Computed values

HSEsol predicts that a two-dimensional crystal of ordered W0.5Mo0.5Se2 (Pmmn, no. 59) (thickness of 2 layers) has a calculated bandgap energy of 1.68 eV. Experiment gives W0.5Mo0.5Se2 (monolayer, P63/mmc) an optical gap of 1.65 eV (monolayer, 12 K, photoluminescence).

HSEsol gives BiSb5Te9 (Cm, no. 8) a calculated bandgap energy of 0.38 eV.

PBEsol gives Mg2ZnS3 (I-4m2, no. 119) a calculated bandgap energy of 2.77 eV.

HSE06@PBE gives the (001) B1 sodium bromide surface (thickness t = 11.8 Å) a calculated bandgap energy of 5.39 eV. As measured, bulk NaBr (Fm-3m) has a band gap of 7.1 eV.

PBE+D4 gives a sheet of GaSe a calculated bandgap energy of 1.79 eV.

r2SCAN+rVV10 predicts that a sheet of GeSb2SeTe3 (R3m) (1 layer) has a calculated bandgap energy of 0.45 eV.

HSE06 predicts that the (100) PdSeS surface (Pca2_1, no. 29) (thickness t = 11.5 Å) (remark: doubtful: the run may have ended in a false, metastable or unconverged electronic or spin state) has a calculated bandgap energy of 0.00 eV. When bulk PdSeS (alloy, Pbca) is measured, the band gap is 0.65 eV.

r2SCAN gives the (010) beta-iron monoboride surface (thickness t = 7.4 Å) a calculated bandgap energy of 0.00 eV. Experimentally, bulk FeB (Pnma) has a band gap of 0 eV (a metal, no gap).

HSE06@PBE predicts that vacancy-ordered double perovskite cesium hexachlorostannate (Fm-3m, no. 225) has a calculated bandgap energy of 3.99 eV. Experiment gives it a band gap of 3.9 eV (vacancy-ordered double perovskite).

TASK gives Mg4ZnS3Se2 (Cm, no. 8) a calculated bandgap energy of 4.51 eV.

PBEsol gives the (110) surface of Si3Ge2C3 (Fmm2) (7.1 Å film) a calculated bandgap energy of 0.00 eV.

HSE06@PBE predicts that the (010) CaPbF4 surface (P2_1/m, no. 11) (thickness t = 5.6 Å) has a calculated bandgap energy of 5.99 eV.

WC gives a (0001) slab of rhodium(III) sulfide (Rh2S3) (t ≈ 8 Å, outermost Rh atoms replaced with Ir) (remark: doubtful: the gap is so narrow that the bands may be crossed or inverted) a calculated bandgap energy of 0.13 eV.

PBE predicts that the (001) surface of NbW2 (I4/mmm) (9.7 Å film) has a calculated bandgap energy of 0.00 eV.

rev-vdW-DF2 predicts that a two-dimensional crystal of ordered MoS0.5Se1.5 (Pmn2_1, no. 31) (thickness of 2 layers) has a calculated bandgap energy of 1.10 eV.

r2SCANh predicts that ilmenite-type MgGeO3 (R-3) has a calculated bandgap energy of 5.24 eV. In the lab, MgGeO3 (Pbca) shows an optical gap of 5.68 eV (polycrystal, 295 K, diffuse reflectance).